Simulation summary

Compound  Symmetry  Theory  Calculated electronic band gap [eV]  measured
tetragonal intermetallic BaNiZn2Ga  P4/mmm, tetragonal  DFT (r2SCAN)  0.00  -
monoclinic Sr2GeSe2S2  P21/m, monoclinic  hybrid DFT (HSE06)  2.58  -
rhombohedral Sr3Pd6PtB2 (strontium palladium platinum boride)  R-3m, rhombohedral  DFT (r2SCAN)  0.00  -
triclinic C16H21NOTi  P-1, triclinic  hybrid DFT (HSE06)  3.54  -
Rb2Pb2TeO6  C2/m  hybrid DFT (HSE06)  2.59  -
monoclinic Cs3Ce2ScTe6 (cesium cerium scandium telluride)  C2/m, monoclinic  hybrid DFT (HSE06)  2.01  -
monoclinic CaY2Se4 (calcium yttrium selenide)  P2/m, monoclinic  hybrid DFT (HSE06)  1.93  -
PdCuZn  P21/m  DFT (r2SCAN)  0.00  -
CuBS2  I-42d  hybrid DFT (HSE06)  2.76  optical gap 3.61 eV (at an unstated temperature, by diffuse reflectance, on a powder)
tetragonal intermetallic La2Pt4AuAl3  P-4m2, tetragonal  DFT (r2SCAN)  0.00  -
trigonal Mn4Ge2CN  P-3m1, trigonal  DFT (r2SCAN)  0.00  -
triclinic C12H19NOZn  P-1, triclinic  hybrid DFT (HSE06)  3.53  -
orthorhombic intermetallic Ti4V3Co5  Amm2, orthorhombic  DFT (r2SCAN)  0.00  -
trigonal AgMgPuCl6 (silver magnesium plutonium chloride)  P-31c, trigonal  r²SCAN+U  1.97  -
Pd2V2O7  C2/c  hybrid DFT (HSE06)  2.65  -
monoclinic LaSnF7 (lanthanum tin fluoride)  P21/c, monoclinic  hybrid DFT (HSE06)  7.83  -